Crystal; Space group; System; expt.; Theory; Theoretical band gap [eV]
ZnO; -; -; band gap 3.37 eV (powder, 10 K, photoluminescence); PBE0@PBE; 3.29
W2Mo2S5Se3; No. 6; +2.4% uniaxial strain along [100]; -; GW (G0W0 from PBE); 1.16